Calculated properties

HSE06 gives ordered AlSb0.5P0.5 (11-20) (space group R3m) (8.2 Å thick) an ionization energy of 5.55 eV.
PBE predicts that a Sn dopant on a Si site (10-fold site) in CoNiSi4 (space group R-3m) (on 1 of 16 sublattice sites) has a substitution energy of 1.72 eV.
PBEsol gives ordered Ta0.25Nb0.75O2 (010) (space group Cmmm) (7.0 Å thick) a surface energy of 1.06 J/m2.
SCAN gives Na2Re2AsP (space group P4mm) (with +3% equibiaxial strain applied parallel to (001)) a density of states within about 0.4 eV of the Fermi level of 0.515 states/eV per atom.
LDA gives indium metal (110) (space group Fm-3m) (10.1 Å thick) a theoretical band gap of 0.00 eV. Measurements on bulk In (I4/mmm) find a band gap of 0 eV (a metal, no gap).
r²SCAN+D4 predicts that a 2D sheet of Sb2SeTe2 (space group R3m) (1L nanosheet) has a hole mass (harmonic mean over directions) of 0.279 m_e.
r2SCAN predicts that neutral O in an interstitial position in rock-salt titanium(III) nitride (space group Fm-3m) (32 atoms per supercell) has a largest shift of a host atom of 0.305 Å.
MACE-MPA-0 (machine-learned potential) gives CdZnSSe (11-20) (space group R3m) (8.0 Å thick) a surface energy of 0.20 J/m2.
r2SCAN gives a neutral missing Mo atom in MoPO5 (space group P4/n) (28 atoms per supercell) a net spin moment of the cell of 2 μB and a largest spin moment on one atom of 1.460 μB.
PBE gives a (11-20) film of TaN (about 7 Å thick, with V for the outermost Ta) a mean distance to the nearest neighbour of 2.103 Å, a height between the outermost atoms of 5.484 Å and a distance from a replaced site to the nearest atom of the rest of the film of 1.973 Å.
PBEsol predicts that an Ag dopant on a Si site (site 2 of 2) in ordered Sn0.25Si0.75O2 (space group Cmmm) (on 1 of 6 sublattice sites) (remark: doubtful) has a net spin moment of the cell of 0.499 μB and a largest spin moment on one atom of 0.164 μB.
BLYP predicts that α′-Ag3In (space group Pm-3m) has a mean Fermi velocity of 11.86 10⁵ m/s.
HSE06 gives ordered Hf0.5Ti0.5O2 (100) (space group I-4m2) (5.9 Å thick) an ionization energy of 7.70 eV.
LDA predicts that AgNiSn2 (10-10) (space group P-3m1) (3.6 Å thick) (remark: doubtful: the k-mesh, or the interpolation on it, may be too coarse) has a density of states within about 0.2 eV of the Fermi level of 0.631 states/eV per atom.
LDA gives WZ indium monophosphide (10-10) (14.2 Å thick) a theoretical band gap of 0.89 eV. Experimentally, InP (P63mc) has a band gap of 1.42 eV (nanostructure, 300 K, photoluminescence).
PBE gives hexagonal chromium disilicide (0001) (8.5 Å thick) (remark: doubtful) a mean distance to the nearest neighbour of 2.395 Å, a distance between the film's outermost nuclei of 6.466 Å and a shortest distance between two atoms of 2.338 Å.
HSE06@PBE predicts that a 2D sheet of InGaSeTe (space group Cm) (2-layer slab) has an ionization energy of 5.50 eV.
HSE06 gives a neutral missing Pt atom in PtPdTe4 (space group P2_1/c) (24 atoms per supercell) a theoretical gap between filled and empty levels of 0.000 eV.
PBE+D3(BJ) predicts that NbWS2Se2 (space group P3m1) has a density of states within about 0.4 eV of the Fermi level of 0.386 states/eV per atom.
PBE gives ordered Ga0.5Al0.5Sb (space group Cm) (remark: without LO-TO splitting) a top optical phonon of 306 cm-1.
PBEsol predicts that neutral Al on the Ti site in Ti2NbMoAl12 (space group Pmmm) (32 atoms per supercell) has a mean outward shift of the defect site's first shell of neighbours of 0.031 Å and a largest shift of a host atom of 0.051 Å.
r2SCAN gives RuCoSi2 (001) (space group P2_1) (4.6 Å thick) (remark: doubtful: it includes the strain energy of another functional's geometry) a surface energy of 2.13 J/m2.
PBE predicts that BaSeS (space group Cc) has a shear modulus (Hill average) of 12.28 GPa and a Young's modulus (Hill average) of 32.73 GPa.
PBEsol gives ordered CdSe0.2Te0.8 (space group R3m) a theoretical widest gap near the Fermi level of 0.317 eV and a theoretical gap between filled and empty levels of 0.317 eV. When CdSe0.2Te0.8 (alloy, F-43m) is measured, the band gap is 1.43 eV (photoluminescence).
r2SCAN predicts that SnGe4STe4 (11-20) (space group R3m) (8.4 Å thick) has an ionization energy of 4.78 eV.
MACE-MPA-0 (machine-learned potential) predicts that Mg2ZnO3 (space group C2/m) has an energy of formation of -2.37 eV/atom.
rev-vdW-DF2 predicts that a 2D sheet of TaMoAs2I2 (space group Cm) (1L nanosheet) (remark: doubtful) has a density of states within about 0.2 eV of the Fermi level of 0.374 states/eV per atom.
PET-MAD-S 1.6 (machine-learned potential) predicts that ordered ZnSe0.75Te0.25 (space group Amm2) has a bulk modulus of 56 GPa.
PBE predicts that ordered Hf0.5Ti0.5Si (010) (space group P2_1/m) (3.7 Å thick) has a work function of 4.16 eV.
PET-OMAD-S (machine-learned potential) predicts that molybdenum monophosphide (11-20) (space group P-6m2) (4.9 Å thick) has a surface energy of 2.49 J/m2.
PBEsol predicts that a Mn dopant on a Cd site in zinc-blende cadmium(II) telluride (on 1 of 16 sublattice sites) has a net spin moment of the cell of 5.002 μB and a largest spin moment on one atom of 4.150 μB.
PBEsol gives C54 titanium disilicide (001) (8.6 Å thick) a density of states within about 0.2 eV of the Fermi level of 0.770 states/eV per atom.